Simulation summary

formula; symmetry; system; measured; method; net moment [μB per atom]
Fe2Co2Pt; I4mm; on the lattice of Fe2Co2Ni; -; DFT-LDA; 0.17
FeCoPtNi; Pmmm; (010)-plane biaxial strain: +2.4%; unstrained FeCoPtNi (alloy, Fm-3m): saturation moment per atom 1.452 μB (50 K, isothermal magnetization); DFT (PBEsol); 1.39